First-principles data

DFT (PBEsol) gives Sc₂Pt₃Si₂(010) (space group Pbam) (8.7 Å thick layer) a surface energy σ of 2.03 J/m2.
DFT (PBE) gives Ti₄N₄SO (space group Cm) a formation energy per atom of -1.55 eV per atom.
PET-OMat-S+D3(BJ) (machine-learned potential) predicts that a neutral germanium-on-tin antisite defect (GeSn) in Zn₂SnGeO₆ (space group R3) (vs. pure elements, 40 atoms/cell) has a formation enthalpy of -0.05 eV.
DFT (PBEsol) gives Cr₃Te₂Se (space group P6̄m2) a volume of 20.9 Å^3/atom.
DFT (PBE) gives rock-salt titanium mononitride(001) (4.2 Å thick layer) a mean nearest-neighbour distance of 2.064 Å, a slab thickness between the outermost nuclei of 2.205 Å and a minimum nearest-neighbour distance of 2.064 Å.
hybrid DFT (HSE06) predicts that a two-dimensional structure of alpha-titanium nitride bromide (space group Pmmn) (2 layers thick) has a computed minimum direct band gap of 1.546 eV.
HSE06@PBE predicts that hafnium orthosilicate(001) (space group P2₁/c) (7.5 Å thick layer) has a computed minimum direct band gap of 4.931 eV.
rev-vdW-DF2 gives WSeTe (space group P3̄m1) a volume of 23.0 Å^3/atom.
DFT (PBE) predicts that the (110) surface of B2 HfCo (space group Pm-3m) (8.9 Å film) has a mean nearest-neighbour distance of 2.598 Å, a slab thickness between the outermost nuclei of 6.710 Å and a minimum nearest-neighbour distance of 2.520 Å.
DFT (r2SCAN) predicts that L10 PdZn has an average DOS within approximately ±0.2 eV of the Fermi level of 0.214 states/eV per atom and a Fermi velocity averaged over the Fermi surface of 11.02 10⁵ m/s.
DFT (PBEsol) gives SiGe₄C₇ (space group Cm) a formation energy per atom of 0.79 eV per atom.
DFT (PBEsol) gives ZnNi3O4 (space group Pm-3m) (remark: not the ground state) a volume of 8.9 Å^3/atom.
GLLB-SC gives chloromagnesite (magnesium dichloride) a computed E_gap of 9.49 eV. As measured, it has a band gap of 9.2 eV.
rSCAN gives ordered AlP₀.₆As₀.₄ (space group R3m) a CBM effective mass of 0.33 m0.
TPSS gives SnSiGeC₃ (space group Cm) a computed E_gap of 0.90 eV.
DFT (PBEsol) predicts that Cu₃TaSeS₃ (space group R3m) has a longitudinal wave velocity of the polycrystalline aggregate of 3.798 km/s, a v_t (polycrystal) of 2.208 km/s and a Debye temperature derived from elastic moduli of 266.4 K.
DFT (PBEsol) gives GaAlO3 (space group P-1) a unit-cell edge length a of 2.963 Å, a b lattice parameter of 5.728 Å and a cell parameter along the c axis of 6.191 Å.
DFT (r2SCAN) predicts that a neutral silver-site vacancy (VAg) in silver(I) iodide (space group I4̄m2) (+3% biaxial (001) strain, 32-atom supercell, Ag-rich conditions) (remark: doubtful: it includes the strain energy of another functional's geometry) has a formation enthalpy of 0.84 eV.
DFT (PBE) predicts that a sheet of BN (space group Fmm2) (4 layers) has an EA of 1.98 eV. Experimentally, BN (cubic, F-43m) has an electron affinity of -0.3 eV.
DFT (PBEsol) gives Sc₂S₂Se(100) (space group I4̄m2) (5.7 Å thick layer) a surface energy σ of 0.55 J/m2.
PET-OMat-S (machine-learned potential) gives IrCoGe2 (space group P21) (remark: without LO-TO splitting) a maximum zone-center phonon frequency (no LO-TO splitting) of 282 1/cm.
MACE-MPA-0 (machine-learned potential) predicts that rutile (titania) has a volume of 10.7 Å^3/atom. In experiments on it, the volume is 10.38 Å³/atom (diffraction).
DFT (PBEsol) gives ordered Mg₀.₅Zn₀.₅Se(112̄0) (space group R3m) (8.2 Å thick layer) a surface energy σ of 0.43 J/m2.
DFT (r2SCAN) gives a neutral helium interstitial defect (Heᵢ) in Pb₄SnSe₂Te₃ (space group Cm) (30-atom host supercell) a largest displacement of a host atom of 0.116 Å.
DFT (r2SCAN) gives a neutral Ga vacancy in InGaNAs (space group R3m) (28-atom cell) an average DOS within approximately ±0.4 eV of the Fermi level of 0.152 states/eV per atom.
PET-MAD-S 1.6+D3(BJ) (machine-learned potential) predicts that YAlN₂ (space group P3m1) has a formation energy per atom of -1.51 eV per atom.
DFT (PBEsol) predicts that zirconium-site niobium (NbZr) (next to 3 C and 3 N) in ScZr₂CN₂ (space group P3m1) (25% Nb-doped) has a unit-cell edge length a of 3.213 Å, a cell parameter along the c axis of 7.834 Å, a mean distance between the dopant and its 6 nearest neighbours of 2.234 Å and a lattice volume change on a per-atom basis of -2.523 %.
DFT (LDA) gives SnMoS₄ (space group P2₁/m) an average DOS within approximately ±0.4 eV of the Fermi level of 0.279 states/eV per atom.
HSE06@PBE gives ordered Ge₀.₅Si₀.₅O₂(100) (space group Pmn2₁) (8.4 Å thick layer) an EA of 5.38 eV.
r²SCAN+D3(BJ) predicts that N substituting for O in alpha-quartz GeO2 (space group P3221) (16.7% N) has a net magnetic moment of the simulation cell (spin only) of 1 μB and a largest local magnetic moment (spin contribution) of 0.332 μB.
DFT (r2SCAN) predicts that thallium metal (space group P6₃/mmc) (-1% biaxial strain in the (0001) plane) has an average DOS within approximately ±0.4 eV of the Fermi level of 0.433 states/eV per atom.
DFT (PBEsol) predicts that arsenic-site germanium (GeAs) in InAlAsSb (space group R3m) (site fraction 1/7) has an energy of substitution of 0.68 eV.